First-principles data

(041)-oriented AlU surface [No. 63] / r²SCAN / surface energy 1.27 J/m2
Bi2AlSe4Br [C2/m] / HSE06 / computed band gap 1.88 eV
Mn5Si3-type Si$_{3}$Y$_{5}$ / r²SCAN / computed band gap 0.00 eV; vs lab value: band gap = 0 eV (a metal, no gap)
β-NaFeO2-type lithium selenogallate / r²SCAN / density 4.15 g/cm³ / energy above competing phases -81 meV/atom / cohesive energy 3.42 eV/atom; vs lab value: density = 4.24 g/cm³ (single crystal, calculated from X-ray cell)
AuLaTl$_{2}$ [No. 139] / isotropic Eliashberg theory in PBEsol / superconducting temperature by isotropic Eliashberg theory 2.4 K
F$_{3}$In$_{2}$ [No. 14] / r2SCAN+rVV10 / net magnetic moment 0.00 μB/atom
orthorhombic silver(I) chromate / HSE06 / volume 14.5 Å³/atom; vs lab value: volume = 13.99 Å³/atom (diffraction)
GeSiTe3 [P-1] / r²SCAN / volume 37.7 Å³/atom